At the vdW-DF-cx level, a (100) slab of monoclinic intermetallic CoCu (space group C2/m) (16.2 Å thick film) shows a calculated band gap of 0.00 eV.
At the SCAN level, a 2D slab of rhombohedral WSSe (space group R3m) (3L) shows a calculated band gap of 0.59 eV. As measured, WSSe (R3m) has an optical gap of 1.84 eV (film, 1 layer, photoluminescence band centre).